We ran SOGGA11-X on Mg2PN3 in Cmc21 (-0.5% uniaxial strain along [001]) and found that its calculated band gap is 7.23 eV. Experiment gives unstrained Mg2PN3 (Cmc21) a band gap of 5.0 eV (powder, diffuse reflectance).
We ran DFT (r2SCAN) on tetragonal WIrO5 in I4mm and found that its calculated band gap is 0.00 eV.
We ran HSE06@PBE on tetragonal B3N2P in I-4m2 (ε_[100] = +3%, uniaxial) and found that its calculated band gap is 2.11 eV.
When orthorhombic manganese telluride (MnTe) in Cmc21 ((100)-plane biaxial strain: +2.4%) is calculated with AM05+U, the calculated band gap is 1.96 eV. In the lab, unstrained MnTe (NiAs type, P63/mmc) shows an optical gap of 1.3 eV (approximate value).